Simulation summary

crystal & space group & system & method & remark & result & lab value \\
\hline
RuO2 & P42/mnm & at 3 GPa & PBEsol & - & density of states within about 0.2 eV of the Fermi level 0.553 states/eV per atom & - \\
CoPd$_{3}$ & P4/mmm, tetragonal & at the lattice parameters of CoNi$_{3}$ & PBEsol & - & density of states within about 0.2 eV of the Fermi level 1.279 states/eV per atom; mean Fermi velocity 2.902 10⁵ m/s; spin polarisation near the Fermi level -14.66 % & - \\
NbAu$_{7}$ & Im$\bar{3}$m, cubic & at the lattice parameters of FeAu$_{7}$ & PBE & - & density of states within about 0.2 eV of the Fermi level 1.374 states/eV per atom & - \\
MgCuO2 & Cmme & - & PBEsol & - & density of states within about 0.2 eV of the Fermi level 0.260 states/eV per atom; energy relative to the P21/m structure -68.68 meV/atom & - \\
Pb2SeTe & R-3m & on the lattice of Hg2SeTe & PBEsol & doubtful & density of states within about 0.2 eV of the Fermi level 0.010 states/eV per atom & - \\
WCoGe & P-62m & - & LDA & - & density of states within about 0.2 eV of the Fermi level 1.318 states/eV per atom; largest spin moment on one atom 0.000 μB & - \\
Li2CuGaAs2 & R3m, No. 160 & external pressure of 10 GPa & PBEsol & - & density of states within about 0.2 eV of the Fermi level 0.074 states/eV per atom & - \\
Ti (titanium) & Fm$\bar{3}$m, cubic & - & LDA & - & density of states within about 0.2 eV of the Fermi level 1.595 states/eV per atom; mean Fermi velocity 3.762 10⁵ m/s; shear modulus (Hill average) 34.07 GPa; Young's modulus (Hill average) 93.45 GPa; elastic constant C11 144.6 GPa; elastic constant C12 109.3 GPa & Ti (P63/mmc): shear modulus 45 GPa, Young's modulus 105 GPa (293 K) \\
GaAlNAs & Pmm2, orthorhombic & biaxial ε$_{∥}$ = +2.25%, (001) plane & r²SCAN+rVV10 & - & density of states within about 0.2 eV of the Fermi level 0.093 states/eV per atom & - \\
CuZnS2 & Pmc21 & -2.25% uniaxial strain along [100] & PBEsol & - & density of states within about 0.2 eV of the Fermi level 0.619 states/eV per atom & - \\
Ni$_{4}$MnCu$_{3}$ & I4/mmm, tetragonal & +1.5% biaxial strain parallel to (001), zero out-of-plane strain & PBE & doubtful & density of states within about 0.2 eV of the Fermi level 0.960 states/eV per atom; spin polarisation near the Fermi level -33.77 % & - \\
PtTe & R$\bar{3}$m, rhombohedral & - & LDA & - & density of states within about 0.2 eV of the Fermi level 0.465 states/eV per atom; mean Fermi velocity 8.037 10⁵ m/s & - \\
TaSi$_{2}$C$_{3}$ & Imm2, orthorhombic & biaxial ε$_{∥}$ = +1%, (001) plane & optB88-vdW & - & density of states within about 0.2 eV of the Fermi level 0.225 states/eV per atom & - \\
SiGe & R$\bar{3}$m, rhombohedral & at the lattice parameters of SiSn & SCAN & doubtful & density of states within about 0.2 eV of the Fermi level 0.013 states/eV per atom & - \\
Ta$_{2}$Cr$_{3}$CN$_{4}$ & Amm2, orthorhombic & - & PBEsol & - & density of states within about 0.2 eV of the Fermi level 0.451 states/eV per atom; spin polarisation near the Fermi level 0.48 %; largest spin moment on one atom 0.221 μB & - \\
ZrTi$_{3}$N$_{4}$ & R$\bar{3}$m, rhombohedral & biaxial ε$_{∥}$ = +1.6%, (0001) plane & r2SCAN & - & density of states within about 0.2 eV of the Fermi level 0.397 states/eV per atom & - \\
Ca$_{2}$P & R$\bar{3}$m, rhombohedral & - & vdW-DF-cx & - & density of states within about 0.2 eV of the Fermi level 0.599 states/eV per atom; mean Fermi velocity 3.164 10⁵ m/s & - \\
FeRu & P4/mmm, tetragonal & -1% uniaxial deformation along [100] & PW91+SOC & doubtful & density of states within about 0.2 eV of the Fermi level 1.343 states/eV per atom; mean Fermi velocity 4.419 10⁵ m/s & - \\
CaY & Pm$\bar{3}$m, cubic & -2% uniaxial deformation along [110] & PBE & - & density of states within about 0.2 eV of the Fermi level 1.698 states/eV per atom; mean Fermi velocity 2.273 10⁵ m/s; energy relative to the unstrained cell 1.019 meV/atom; uniaxial stress, positive in tension -0.500 GPa & - \\
V$_{2}$TaNbC$_{4}$ & C2/m, monoclinic & - & PBEsol & - & density of states within about 0.2 eV of the Fermi level 0.423 states/eV per atom & - \\
AuGaSeTe & R3m, rhombohedral & biaxial ε$_{∥}$ = +1%, (0001) plane & AM05 & - & density of states within about 0.2 eV of the Fermi level 0.174 states/eV per atom; mean Fermi velocity 3.325 10⁵ m/s; energy relative to the unstrained cell 1.944 meV/atom; mean in-plane stress, positive in tension 1.133 GPa & - \\
GdScSb$_{4}$ & Amm2, orthorhombic & - & LDA (VWN) & - & density of states within about 0.2 eV of the Fermi level 0.648 states/eV per atom; spin polarisation near the Fermi level -23.84 %; largest spin moment on one atom 6.867 μB & - \\
MnP-type PdSi & Pnma & - & AM05 & - & density of states within about 0.2 eV of the Fermi level 0.251 states/eV per atom & - \\
manganese aluminium boride MAB phase & - & - & SCAN & - & density of states within about 0.2 eV of the Fermi level 0.295 states/eV per atom; spin polarisation near the Fermi level 49.94 %; largest spin moment on one atom 0.510 μB & ordered moment 0.71 μB (for Mn, 1.6 K, neutron powder diffraction) \\